Calculated properties

## NbV2Si6 (C222)
PET-OMAD-S (machine-learned potential) results
cell volume per atom: 13.1 Å³ per atom

## orthorhombic silver oxide (Ag2O3) (Fdd2, No. 43), (010) slab, 12.8 Å film
MACE-MPA-0+D3(BJ) (machine-learned potential) results
surface energy σ: 1.08 J m⁻²

## trigonal GeSSe (P3m1, No. 156), S_i^0, 24-atom cell
r²SCAN+rVV10 results
remark: doubtful
DOS within ~0.4 eV of E_F: 0.234 states/eV per atom

## rhombohedral ordered In0.5Ga0.5Sb0.75P0.25 (R3m, No. 160)
PBE results
bulk modulus: 44 GPa

## rock-salt BaS (Fm-3m)
PBEsol results
calculated widest gap in the density of states around E_F: 2.214 eV
calculated HOMO-LUMO energy gap ΔE_HL: 2.214 eV
experimental value: band gap = 3.78 eV (rock salt, indirect)

## K2PtCl6-type WRb2Cl6, W_i^0, 36-atom cell, from the pure elements
vdW-DF-cx results
remark: doubtful: it includes the strain energy of another functional's geometry
formation energy: 3.96 eV

## Zr3NbC4 (R-3m), (11-20) surface, 8.2 Å film
LDA results
DOS within ~0.2 eV of E_F: 0.324 states/eV per atom

## hexagonal ordered Pd6ZrGe0.5Si1.5 (P-6, No. 174)
PBE results
remark: doubtful: the cell and its end members may not have kept one structure
ΔE_mix vs. P-6 Pd4GeSi and P-6 Pd4ZrSi: -2.916 meV per atom

## MoPt, (100) film, about 9 Å thick ({0001} on the underlying hexagonal axes), with Fe for the outermost Mo
PBE results
vacuum work function: 4.79 eV

## monoclinic Ti4Hf2C3N3 (Cm, No. 8)
r²SCAN+rVV10 results
remark: doubtful: it includes the strain energy of another functional's geometry
E_f: -1.59 eV/atom

## hafnium carbide (HfC), (110) film, about 10 Å thick, with B for the outermost C
LDA results
remark: doubtful
electronic DOS g(E_F): 0.385 states/eV per atom

## monoclinic indium aluminum arsenide (InAl5As6) (Cm, No. 8), Zn_Al (site 1 of 5), 20% Zn
PBEsol results
lattice parameter a: 15.11 Å
lattice parameter b: 4.009 Å
lattice constant c: 9.708 Å
⟨d⟩ from the doped site to its 4 NNs: 2.448 Å
relative change in volume per atom: -0.709 %

## rhombohedral zirconium niobium carbide (ZrNbC2) (R-3m, No. 166), Ti_Nb, 1 in 7
vdW-DF-cx results
DOS within ~0.4 eV of E_F: 0.300 states/eV per atom

## monoclinic Pb2Si3C5 (C2, No. 5)
PBE results
lattice parameter a: 10.46 Å
lattice parameter b: 4.750 Å
lattice constant c: 7.418 Å

## rhombohedral Li-Cd compound LiCd(10-10) slab (R-3m, No. 166), 6.1 Å film
MACE-MPA-0 (machine-learned potential) results
surface energy σ: 0.56 J m⁻²

## β-GaSe, sheet, 4 layers
LDA results
ionization potential: 5.28 eV
experimental value: GaSe (P-6m2): ionisation energy = 5.4 eV (ultraviolet photoemission in ultrahigh vacuum)

## orthorhombic ordered Sc0.8In0.2N (Immm, No. 71)
HSE06 results
calculated band gap: 1.67 eV

## hexagonal zirconium aluminum nitride (Zr2AlN) (P63/mmc, No. 194), O_N, 1 in 8
PBE results
lattice parameter a: 3.250 Å
lattice constant c: 14.40 Å
⟨d⟩ from the doped site to its 6 NNs: 2.302 Å
relative change in volume per atom: -0.185 %

## zinc-blende GaP (F-43m), neutral P-on-Ga antisite, 32-atom cell, Ga-rich
PBEsol results
formation energy: 3.57 eV

## NaSb3F10 (P63), neutral F vacancy (site 2 of 4), 28-atom cell
r²SCAN+D3(BJ)-ATM results
net spin magnetic moment per cell: 1 Bohr magnetons
highest spin moment of any atom: 0.099 Bohr magnetons

## tetragonal tantalum antimonide (Ta5Sb4) (I4/m, No. 87)
PBEsol results
E_f: -0.21 eV/atom

## 2H-SnS2 (P-3m1, No. 164), Br_S, under +1.6% of biaxial strain in the (0001) plane, 1 in 18
r²SCAN+D3(BJ) results
energy of substitution: 0.14 eV

## Cu2Mg Laves phase, Li_Cu, 1 in 16
RPBE results
remark: doubtful: it includes the strain energy of another functional's geometry
energy of substitution: 0.24 eV

## Ag3Pb3AuSb (Pmm2), Bi substituting for Sb, 1 in 4
PBE results
DOS within ~0.4 eV of E_F: 0.398 states/eV per atom